Simulation summary

## Bi2SSeTe (R3m)
SevenNet-l3i5+D3(BJ) (machine-learned potential) results
V/N: 28.8 Å³ per atom

## LuNaS2 (R-3m)
PET-OMat-S (machine-learned potential) results
V/N: 22.0 Å³ per atom
experiment: volume 21.49 Å³/atom (293 K, diffraction)

## PdNi (R-3m), -2% biaxial strain in the (0001) plane
WC results
V/N: 12.5 Å³ per atom

## TiSi (Cmmm), +3% equibiaxial strain in (001)
GGA-PBE results
V/N: 15.1 Å³ per atom

## monoclinic WO3 (P2_1/c)
MACE-MPA-0 (machine-learned potential) results
V/N: 14.4 Å³ per atom
experiment: volume 13.24 Å³/atom (diffraction)

## Pt2Pd2Fe3Mn (P4mm), -2.4% [001] uniaxial strain
GGA-PBE results
V/N: 14.1 Å³ per atom

## AgAuPt2 (P2/m), +1.5% equibiaxial strain in (001)
PET-OMat-S (machine-learned potential) results
V/N: 16.8 Å³ per atom

## HfBaPCl (R3m)
PET-OMat-S (machine-learned potential) results
V/N: 25.4 Å³ per atom

## ZrMoN2 (P-3m1), +1.5% biaxial strain in the (0001) plane
SevenNet-0 (machine-learned potential) results
V/N: 11.2 Å³ per atom

## In5P2As3 (R3m), -0.75% biaxial strain in the (11-20) plane
PET-OMAD-S (machine-learned potential) results
V/N: 26.8 Å³ per atom

## Fe2AsBr (P-6m2), at 5 GPa
GGA-PBEsol results
V/N: 15.5 Å³ per atom

## Ga2In2P3Sb (Cmm2), ordered Ima2 structure
GGA-PBEsol results
V/N: 24.7 Å³ per atom